Simulation summary

At the MACE-MPA-0 (machine-learned potential) level, Cd2GeSe4 (Aem2) shows a transverse speed of sound in a polycrystal of 1.508 km/s and an elastic Debye temperature of 163.9 K.
At the DFT (PBEsol) level, ZnBr<sub>3</sub> (C2) shows a transverse speed of sound in a polycrystal of 1.040 km/s and an elastic Debye temperature of 107.4 K.
At the r2SCAN meta-GGA level, InAl<sub>4</sub>N<sub>4</sub>As (I-4) shows a transverse speed of sound in a polycrystal of 4.398 km/s and an elastic Debye temperature of 615.6 K.
According to r2SCAN meta-GGA, Al<sub>5</sub>Ga<sub>3</sub>P<sub>4</sub>As<sub>4</sub> (Cm) has a transverse speed of sound in a polycrystal of 3.595 km/s and an elastic Debye temperature of 422.6 K.
At the DFT (PBEsol) level, V<sub>5</sub>MnCo<sub>4</sub> (P4/mmm) shows a transverse speed of sound in a polycrystal of 3.223 km/s and an elastic Debye temperature of 476.1 K.
According to HSE06 hybrid DFT, MnFePd2 (I4/mmm) (on the lattice of TiFePd2) has a transverse speed of sound in a polycrystal of 2.313 km/s and an elastic Debye temperature of 316.9 K.
At the r2SCAN meta-GGA level, magnesium indium telluride (Ama2) shows a transverse speed of sound in a polycrystal of 1.634 km/s and an elastic Debye temperature of 163.6 K.
According to r2SCAN meta-GGA, ZrMnPd6 (P4/mmm) (on the lattice of TaMnPd6) has a transverse speed of sound in a polycrystal of 2.607 km/s and an elastic Debye temperature of 352.9 K.
At the HSE06 hybrid DFT level, TaMnAl<sub>2</sub> (P4/mmm) (remark: doubtful: it relaxed to a cell whose proportions differ from the given one's by over 8%) shows a transverse speed of sound in a polycrystal of 3.090 km/s and an elastic Debye temperature of 405.7 K.
At the DFT (PBEsol) level, YCu (Cmcm) (lattice fixed to that of YAu) shows a transverse speed of sound in a polycrystal of 1.579 km/s and an elastic Debye temperature of 185.8 K. In the lab, unstrained YCu (Pnma) shows a Debye temperature of 260 K (calorimetric, calorimetry 2-80 K).
At the PET-MAD-S 1.6 (machine-learned potential) level, Ag<sub>3</sub>AuIn<sub>8</sub> (Ibam) shows a transverse speed of sound in a polycrystal of 1.228 km/s and an elastic Debye temperature of 146.4 K.
According to GFN1-xTB (tight binding), Pb4SSeTe2 (Fmmm, #69) has a transverse speed of sound in a polycrystal of 2.289 km/s and an elastic Debye temperature of 252.9 K.
According to DFT (PBEsol), CdCrRh<sub>4</sub>Ga<sub>2</sub> (P4/mmm) has a transverse speed of sound in a polycrystal of 2.652 km/s and an elastic Debye temperature of 367.9 K.
At the MACE-MPA-0 (machine-learned potential) level, CoNiGa<sub>2</sub> (P4mm) shows a transverse speed of sound in a polycrystal of 2.479 km/s and an elastic Debye temperature of 360.6 K.
At the SG4 level, rutile tin dioxide (P4<sub>2</sub>/mnm) shows a transverse speed of sound in a polycrystal of 3.577 km/s and an elastic Debye temperature of 516.6 K. Experimentally, SnO2 (P42/mnm) has a transverse speed of sound of 3.809 km/s (single crystal, Voigt-Reuss-Hill average of ultrasonic elastic constants) and a Debye temperature of 563 K (rutile).
According to PET-OMAD-S (machine-learned potential), Mg<sub>2</sub>Cd<sub>2</sub>TeSe<sub>3</sub> (Pm) has a transverse speed of sound in a polycrystal of 1.654 km/s and an elastic Debye temperature of 181.4 K.
At the r2SCAN meta-GGA level, Ca2Sn4Se3S3 (P2/m) shows a transverse speed of sound in a polycrystal of 2.595 km/s and an elastic Debye temperature of 290.1 K.
At the SOGGA level, GaB<sub>2</sub>NP<sub>2</sub> (P3m1) shows a transverse speed of sound in a polycrystal of 5.738 km/s and an elastic Debye temperature of 832.7 K.
At the DFT (PBEsol) level, TiGeO4 (I-4) (remark: doubtful: two programs disagree under PBEsol) shows a transverse speed of sound in a polycrystal of 1.953 km/s.
At the r2SCAN meta-GGA level, HgPtF6 (No. 148) (remark: doubtful: two programs disagree under PBEsol) shows a transverse speed of sound in a polycrystal of 1.226 km/s and an elastic Debye temperature of 170.2 K.
According to MACE-MPA-0+D3(BJ) (machine-learned potential), HgZnSeTe (P1) (P1-type order, 58% pairs of dissimilar atoms) has a transverse speed of sound in a polycrystal of 1.502 km/s and an elastic Debye temperature of 164.3 K.
According to PET-MAD-S 1.6 (machine-learned potential), MgLi2SiS4 (Aem2) has a transverse speed of sound in a polycrystal of 2.887 km/s and an elastic Debye temperature of 350.7 K.
According to HSE12, CuMn<sub>2</sub>NbO<sub>6</sub> (R3) has a transverse speed of sound in a polycrystal of 2.929 km/s and an elastic Debye temperature of 439.9 K.
According to DFT (PBEsol), FeGa<sub>2</sub>Al<sub>6</sub> (P-62m) has a transverse speed of sound in a polycrystal of 3.325 km/s and an elastic Debye temperature of 443.2 K.
According to DFT (PBEsol), La2FeIr4Sn3 (P-4m2) (on the lattice of La2FeIr4Ge3) has a transverse speed of sound in a polycrystal of 1.838 km/s and an elastic Debye temperature of 236.7 K.
At the r2SCAN meta-GGA level, strontium arsenide (Fdd2) shows a transverse speed of sound in a polycrystal of 1.922 km/s and an elastic Debye temperature of 191.9 K.
According to MACE-MPA-0 (machine-learned potential), RbCoGaF<sub>6</sub> (P-31m) has a transverse speed of sound in a polycrystal of 1.890 km/s and an elastic Debye temperature of 241.4 K.
According to r2SCAN meta-GGA, WCo<sub>8</sub> (I4/mmm) has a transverse speed of sound in a polycrystal of 2.919 km/s and an elastic Debye temperature of 431.2 K.
According to PET-OMat-S (machine-learned potential), ordered PtGe<sub>0.5</sub>Sn<sub>0.5</sub> (Fdd2) has a transverse speed of sound in a polycrystal of 1.760 km/s and an elastic Debye temperature of 220.4 K.
According to MACE-MPA-0 (machine-learned potential), Hf<sub>2</sub>RuPdP<sub>2</sub> (Ama2) has a transverse speed of sound in a polycrystal of 1.641 km/s and an elastic Debye temperature of 212.6 K.
At the DFT (PBEsol) level, PtTeO (P4/mmm) shows a transverse speed of sound in a polycrystal of 1.912 km/s and an elastic Debye temperature of 249.7 K.
According to DFT (PBEsol), ZnSiPBi (Cc) has a transverse speed of sound in a polycrystal of 2.445 km/s and an elastic Debye temperature of 282.3 K.